B3LYP gives ordered Mg₀.₅Hg₀.₄₃₇₅Zn₀.₀₆₂₅O in C2/m an atomic volume of 13.7 Å^3/atom.
a hybrid's calculation of manganese's light (HSE06 ΔSCF on r2SCAN+U's structure, scaled to measurement) gives KCd(OCN)₃ in Pnma a photon energy of Mn(II) emission of 1.67 eV.
GW (G₀W₀@r2SCAN) gives PbS₃ in P2₁/m (start: r²SCAN) a theoretical Eg of 0.83 eV.
r²SCAN gives BaCa₂Si₃O₉(001) in P1̄ an ionization potential (IP) of 5.87 eV.
HSE06 predicts that LaTmCu2W4O16 in P1 (remark: 4f levels left out) has a theoretical Eg (direct) of 2.77 eV and a theoretical band-gap energy (incl. SOC) of 2.67 eV.
RPBE predicts that Mg₂Pt₅Ge(201) in Pbam has a RPBE adsorption energy of H of -0.54 eV.
r²SCAN predicts that FeNi₄(001) in I4/m has a work function φ of 4.77 eV. In experiments on FeNi4 (Fm-3m), the work function is 5 eV.
r²SCAN predicts that V₃Mn₄Al in Pmmm has an E_f of -0.29 eV atom⁻¹.
r²SCAN predicts that CaFe2O4-type BaHo₂O₄ (remark: 4f levels left out) has a theoretical Eg of 3.81 eV.
G₀W₀@r2SCAN (with r2SCAN's spin-orbit coupling added) predicts that SrNb2O4 in Pbcm has a theoretical smallest direct gap from G0W0 with spin-orbit coupling of 2.26 eV and a theoretical energy difference between the lowest direct and fundamental quasiparticle gaps (G₀W₀ including spin–orbit coupling) of 0.34 eV.
an optimally tuned hybrid with spin-orbit coupling gives Ba2ZnAs2 in Ibam a theoretical Eg of 1.24 eV.
r²SCAN predicts that Sc₂Mn₃Ir in C2/m has an energy of the FM state above the lowest magnetic order (collinear or noncollinear) of 215 meV per magnetic atom.
PBEsol gives the (112) surface of ZrPtSi in Pnma a surface energy γ of 2.17 J m⁻².
r²SCAN predicts that KNaSmTaO₅ in P4/nmm has an atomic volume of 14.8 Å^3/atom.
r2SCAN+rVV10 predicts that BeSiSb₂(101) in I4̄2d has a surface energy γ of 0.95 J m⁻².
r²SCAN gives Hf₆Zr₃N in P6₃/mcm a bulk modulus B0 of 117 GPa.
LDA predicts that MnP-type platinum silicide has a density of 12.65 g cm⁻³, an energy relative to the most stable decomposition products of -44 meV/atom and a DOS(EF) of 0.23 per eV per atom. As measured, it has a density of 12.4 g/cm³ (MnP type).
r²SCAN gives KMo₃Se₃(314̄0) in P6₃/m a work function φ of 3.35 eV.
r2SCAN+rVV10 gives MgRuB in Fddd an atomic volume of 13.0 Å^3/atom.
r²SCAN gives orthorhombic calcium zirconate in Pnma an atomic volume of 12.9 Å^3/atom. When it is measured, the volume is 12.87 Å³/atom (diffraction).
r2SCAN+rVV10 gives SrCa₂Pt in Cmcm a shear modulus of elasticity of 15 GPa and a modulus of elasticity in tension of 38 GPa.
r²SCAN gives MgInF₅ in C2/c an atomic volume of 14.2 Å^3/atom.
r²SCAN gives Ta₄NbGe₃(101) in I4/mcm a work function φ of 4.19 eV.
r2SCAN+rVV10 gives GePN₃(100) in P2₁ (remark: about 1.4 eV less on a face of like energy) an electron affinity Eea calculated with a semilocal XC functional of 4.06 eV and an ionisation potential from a semi-local functional of 8.52 eV.